According to PET-MAD-S 1.6 (machine-learned potential), cesium hexafluoroscandate (Cs3ScF6) [I4/m, No. 87] has a formation enthalpy of -3.58 eV/atom.
At the PET-OMat-S (machine-learned potential) level, Al6Fe2Ti3Zr [R3m, No. 160] shows a formation enthalpy of -0.39 eV/atom.
According to AM05, Pt2YZn [P4/mmm, No. 123] has a formation enthalpy of -0.83 eV/atom.
In the lab, HfAl (Cmcm) shows a formation enthalpy of -79.79 kJ/mol (direct synthesis calorimetry). According to WC, CrB-type HfAl [Cmcm] (remark: doubtful: it includes the strain energy of another functional's geometry) has a formation enthalpy of -0.40 eV/atom.
At the HSE level, AuCuZr4 [Cmmm, No. 65] shows a formation enthalpy of -0.29 eV/atom.
At the GGA-PBEsol level, N2SbSc4Te [P-6m2, No. 187] shows a formation enthalpy of -1.44 eV/atom.
At the GGA-PBEsol level, Au2GaSb [R3m, No. 160] shows a formation enthalpy of -0.09 eV/atom.
According to r²SCAN+SOC, CsNa2S3SbSe [Cm, No. 8] has a formation enthalpy of -1.01 eV/atom.
At the TM level, CN3V3Zr [Amm2, No. 38] shows a formation enthalpy of -1.07 eV/atom.
At the GGA-PBEsol level, GeNbSi3W [Cm, No. 8] shows a formation enthalpy of -0.43 eV/atom.
In the lab, GaAsO4 (P3121) shows a formation enthalpy of -240.6 kcal/mol, or -1.739 eV/atom (298 K). According to SevenNet-0 (machine-learned potential), gallium arsenate (GaAsO4) [I4_1/amd, No. 141] has a formation enthalpy of -1.32 eV/atom.
According to DFT-LDA, PbCdSeTe [R3m] has a formation enthalpy of -0.38 eV/atom.
According to r²SCAN+D3(BJ), Ag2Cl3HgI [P1, No. 1] (remark: doubtful: it includes the strain energy of another functional's geometry) has a formation enthalpy of -0.63 eV/atom.
At the SCAN level, Ag2BZn6 [Fm-3m, No. 225] (remark: doubtful: it includes the strain energy of another functional's geometry) shows a formation enthalpy of 0.22 eV/atom.
At the GGA-PBEsol level, Eu2HfP4Zr [P2/m, No. 10] (remark: not the ground state) shows a formation enthalpy of -1.44 eV/atom.
According to PET-MAD-S 1.6 (machine-learned potential), Ga5P3Sb2 [R3m, No. 160] has a formation enthalpy of -0.33 eV/atom.